Formula & Space group & Case & Functional & Remark & Result & observed \\
\hline
Fe₃RhN & Pm3̄m, no. 221 & - & DFT (LDA) & - & volume 10.2 Å³/atom & - \\
HfZr3S8 & I-42m & - & DFT-PBEsol & - & hole mass (harmonic mean over directions) 0.446 m_e & - \\
TiWC & P3m1, no. 156 & - & PET-OMat-S (machine-learned potential) & - & shear modulus (Hill average) 105.3 GPa; Young's modulus (Hill average) 273.1 GPa; elastic constant C11 419.1 GPa; elastic constant C12 122.9 GPa; elastic constant C13 135.5 GPa; elastic constant C33 390.6 GPa & - \\
Bi₂TiAlO₆ & Amm2, no. 38 & - & DFT-PBEsol & - & volume 11.8 Å³/atom & - \\
A15 V₃Co & - & biaxially strained by -0.8% in the (001) plane & MEAM (force field) & - & volume 12.8 Å³/atom & - \\
TaCo₃ & Pm3̄m, no. 221 & constrained to the TaRu₃ lattice & MACE-MPA-0 (machine-learned potential) & without LO-TO splitting & top optical phonon 125 cm-1 & - \\
Te₂PbO₆ & P2₁/c, no. 14 & - & PW91 & - & mean electron mass 2.75 m_e & - \\
LaI₃ & P6₃/m, no. 176 & - & DFT-PBE & - & static permittivity 11.1 & - \\
CoAg₂ & P3̄m1, no. 164 & - & DFT-PBEsol & not the ground state & density 10.35 g/cm³; mean distance to the nearest neighbour 2.692 Å; lattice constant a 2.736 Å; lattice constant c 6.800 Å; mean distance from the Ag site to its 12 nearest neighbours 2.768 Å & - \\
SnSi7C4Ge4 & P3m1 & - & PET-OMat-S (machine-learned potential) & - & volume 16.4 Å³/atom & - \\
ordered Si₀.₅Ge₀.₅ & R3̄m, no. 166 & biaxially strained by -0.75% in the (0001) plane & MACE-MPA-0 (machine-learned potential) & - & volume 21.4 Å³/atom & - \\
In₃Cu₅O₄ & C2/m, no. 12 & at 5 GPa & DFT-PBE & - & longest distance from Cu to its first shell of neighbours 1.852 Å; change in volume -13.74 % & - \\
Sr₂LaNbO₆ & Pmm2, no. 25 & - & DFT-PBE & - & calculated band gap 2.58 eV & - \\
moncheite (PtTe₂) & - & - & PBE+D3(BJ) & - & resistivity times mean free path, ρλ (mean over directions) 15.43 10⁻¹⁶ Ω m²; resistivity times mean free path, ρλ (in the basal plane) 14.74 10⁻¹⁶ Ω m²; resistivity times mean free path, ρλ (along c) 17.02 10⁻¹⁶ Ω m²; Poisson's ratio (Hill average) 0.256; longitudinal speed of sound in a polycrystal 3.539 km/s; transverse speed of sound in a polycrystal 2.027 km/s & - \\
rock-salt TiN & Fm3̄m, no. 225 & - & WC & - & density of states within about 0.2 eV of the Fermi level 0.420 states/eV per atom; mean Fermi velocity 7.110 10⁵ m/s & - \\
Zn8S7Se & Pm & +3% uniaxial strain along [010] & DFT-PBE & - & volume 20.9 Å³/atom & - \\
Si₆C₅Ge & P3m1, no. 156 & at 3 GPa & SCAN & - & density of states within about 0.4 eV of the Fermi level 0.130 states/eV per atom & - \\
ordered Ba₀.₅Sr₀.₅HfO₃ & Fm3̄m, no. 225 & - & PET-OMat-S (machine-learned potential) & - & bulk modulus 160 GPa & - \\
OsIrTe₄ & P2/m, no. 10 & - & rVV10 & without LO-TO splitting & top optical phonon 160 cm-1 & - \\
TaNb₂SbO₁₀ & Pm, no. 6 & - & MACE-MPA-0 (machine-learned potential) & - & lowest optical phonon at the zone centre (negative if imaginary) 37.93 cm⁻¹ & - \\
ordered In₀.₂₅Ga₀.₂₅Al₀.₅N & Cm, no. 8 & - & HSE06@PBE & - & calculated band gap 2.95 eV & - \\
W4STe7 & Cm & - & optB88-vdW & - & energy of formation -0.08 eV/atom & - \\
ordered Hf₀.₅Ti₀.₅O₂ & Pmmm, no. 47 & - & DFT-PBE & - & hole mass (harmonic mean over directions) 2.349 m_e & - \\
Fe2CoPd & P4/mmm & +4.5% shear strain between [100] and [001] & DFT-PBEsol & - & mean distance to the nearest neighbour 2.504 Å; shortest distance from Pd to its first shell of neighbours 2.504 Å; longest distance from Pd to its first shell of neighbours 2.619 Å & - \\
Sn2Si6C7Ge & P3m1 & -3% biaxial strain in the (0001) plane & DFT-PBEsol & - & density of states within about 0.4 eV of the Fermi level 0.153 states/eV per atom; energy relative to the unstrained cell 1.997 meV/atom; mean in-plane stress, positive in tension -1.051 GPa & - \\
HfZrO4 & P21/m & - & DFT (r2SCAN) & doubtful: it includes the strain energy of another functional's geometry & energy of formation -3.83 eV/atom & - \\
MnP-type WP & Pnma, no. 62 & - & MS2 & - & calculated band gap 0.00 eV & band gap 0 eV (a metal, no gap) \\
Y₄AlN₅ & R3̄m, no. 166 & - & SevenNet-l3i5 (machine-learned potential) & - & volume 13.6 Å³/atom & - \\
wurtzite InN & P6₃mc, no. 186 & - & PBE+D3(BJ) & - & shear modulus (Hill average) 52.16 GPa; Young's modulus (Hill average) 137.8 GPa; elastic constant C11 204.8 GPa; elastic constant C12 100.4 GPa; elastic constant C13 82.14 GPa; elastic constant C33 212.8 GPa & C12 104 GPa (wurtzite, 300 K); InN (P63mc): C11 225 GPa (film, grazing-incidence inelastic x-ray scattering), C13 108 GPa (film, grazing-incidence inelastic x-ray scattering), C33 265 GPa (film, grazing-incidence inelastic x-ray scattering) \\
Pb₃Si₂C & I4̄m2, no. 119 & - & DFT-PBE & - & lowest optical phonon at the zone centre (negative if imaginary) 38.94 cm⁻¹ & - \\
BiSbTe₃ & - & freestanding sheet, +3% equibiaxial in-plane strain & HSE06@PBE & - & calculated band gap 0.92 eV & - \\
CoCu2 & P-3m1 & at 4 GPa & DFT-PBEsol & - & volume 10.8 Å³/atom & - \\